Calculated properties

| Crystal | Symmetry | System | Theory | Energy of formation [eV per atom] | experimental value |
|---|---|---|---|---|---|
| Hf2Ti3Si4 | P2_1/c, monoclinic | - | r2SCAN meta-GGA | -0.91 | - |
| ZrTiTe4 | P2/m, monoclinic | - | optB86b-vdW | -0.79 | - |
| Sr2Pb(AsO4)2 | R-3m, rhombohedral | - | GGA-PBEsol | -2.02 | - |
| BaAlBO4 | Cm | - | r2SCAN meta-GGA | -3.09 | - |
| Y3ZrO6 | P2_1/m, monoclinic | - | r2SCAN meta-GGA | -3.62 | - |
| SiTe | R3m | - | vdW-DF3-opt2 | 0.17 | - |
| Nd3TaO7 | Cmcm, orthorhombic | - | r2SCAN meta-GGA | -3.58 | - |
| Cu2GaBSe4 | I-4, tetragonal | - | r2SCAN+rVV10 | -0.36 | - |
| LaNiCuSi2 | I-4m2, tetragonal | - | r2SCAN meta-GGA | -0.69 | - |
| Na2OsO5 | C2/c, monoclinic | spin polarization neglected | r2SCAN meta-GGA | -1.32 | - |
| PaRu2Al | P4/mmm, tetragonal | - | r2SCAN meta-GGA | -0.69 | - |
| GeSb2Se4 | R3m, rhombohedral | - | r2SCAN+D4 | -0.23 | - |
| MgBe7Sn8As16 | I-4, tetragonal | - | r2SCANh | -0.27 | - |
| α-tellurium dioxide | - | - | HSE06 hybrid DFT | -0.93 | formation enthalpy -322.7 kJ/mol |
| BiInO4 | P2/c, monoclinic | - | HSE06 hybrid DFT | -1.09 | - |
| vanadium diselenide | P6_3/mmc, hexagonal | - | r2SCAN+rVV10 | -0.85 | - |
| MoCr47C48 | P-62m | - | r2SCAN meta-GGA | 0.09 | - |
| MoIn3Al8Sb12 | P1, triclinic | - | r2SCANh | -0.17 | - |
| SrMg8Cd3S12 | P1, triclinic | - | r2SCANh | -1.49 | - |
| La7Cu16CoO32 | P1 | - | HSE06 hybrid DFT | -1.53 | - |
| Sc5Ga2Sb | Cmcm, orthorhombic | - | r2SCAN+rVV10 | -0.77 | - |
| Hf2Zr2N3 | C2/m, monoclinic | - | GGA-PBEsol | -1.69 | - |
| Ru2B3 | P6_3/mmc, hexagonal | - | DFT-LDA | -0.36 | - |
| magnesium hafnate | R3c, rhombohedral | - | r2SCAN meta-GGA | -3.44 | - |